Calculated properties

Cd3MgS2Te2 (Pmm2) by LMBJ -> calculated minimum direct energy gap 1.988 eV
Ba2BiSb3Se8 (Cm) by HSE06+D3(BJ) -> calculated minimum direct energy gap 1.041 eV
HfZrPtS6 (Cm) by DFT-HSE06 -> calculated minimum direct energy gap 1.924 eV
In3Al3P2As4 (P3m1) by WC -> calculated minimum direct energy gap 0.458 eV
delafossite silver aluminum oxide (R-3m), -2.4% uniaxial strain along [1-100] by WC -> calculated minimum direct energy gap 2.766 eV
C14H10N4O4 (P-1), at 1 GPa by rVV10 -> calculated minimum direct energy gap 2.430 eV
CdB2O3F2 (P31m) by DFT-HSE06 -> calculated minimum direct energy gap 5.012 eV, m_h* (harmonic average over directions) 1.611 m_e
Ba4SSe3 (R-3m) by LDA (VWN) -> calculated minimum direct energy gap 2.065 eV
Sr3Pb5O8 (I4mm), on the lattice of Ba3Pb5O8 by DFT-PBEsol -> calculated minimum direct energy gap 2.015 eV
C34H44 (P-1), at 4.5 GPa by rVV10 -> calculated minimum direct energy gap 1.130 eV
chalcopyrite copper gallium disulfide (I-42d), +1.5% uniaxial strain along [100] by PBE0 -> calculated minimum direct energy gap 2.819 eV [experimental value: unstrained CuGaS2 (chalcopyrite, I-42d): band gap 2.43 eV (direct)]
LiSr2CuO4 (P4/mmm) by DFT-HSE06 -> calculated minimum direct energy gap 2.462 eV, m_h* (harmonic average over directions) 0.989 m_e
ZrTiPd2Si2 (P-4m2) by vdW-DF-cx -> calculated minimum direct energy gap 0.741 eV
gallium(III) oxide (Ga2O3) (Pnma), on the lattice of Sc2O3 by DD-RSH-CAM -> calculated minimum direct energy gap 3.641 eV [experimental value: unstrained Ga2O3 (β, monoclinic, C2/m): smallest direct gap 4.76 eV]
Sr2TeSeV4O16 (C2/m) by OFR2 -> calculated minimum direct energy gap 1.655 eV
C10H8Br2Cl2Sb2Pt (P-1) by HSE06+D3(BJ) -> calculated minimum direct energy gap 0.888 eV
C3H20N4S10 (Fmm2) by rev-vdW-DF2 -> calculated minimum direct energy gap 1.428 eV
In5Ga3Te4Se4 (P3m1), at 6 GPa by PBEsol+D3(BJ) (remark: doubtful: the gap is so narrow that the bands may be crossed or inverted) -> calculated minimum direct energy gap 0.181 eV
C7H7FO4 (P-1) by HSE06+D3 -> calculated minimum direct energy gap 3.939 eV
BAl2N2As (P3m1) by HSE12s -> calculated minimum direct energy gap 1.406 eV, m_h* (harmonic average over directions) 0.312 m_e
Rb4F3Br (Pmmm), on the lattice of Cs4F3Br by DFT-HSE06 -> calculated minimum direct energy gap 5.328 eV
C6H14N2 (P21/c), +1.5% biaxial strain in the (001) plane by r2SCAN+D3(BJ)-ATM -> calculated minimum direct energy gap 4.966 eV
strontium zinc oxide (SrZnO2) (R-3m), +2% biaxial strain in the (10-10) plane by DSH -> calculated minimum direct energy gap 5.739 eV [experimental value: SrZnO2 (Pnma): band gap 3.95 eV (nanostructure, optical absorption edge)]
SO2 (Aea2), +2% uniaxial strain along [010] by rMGGAC -> calculated minimum direct energy gap 3.950 eV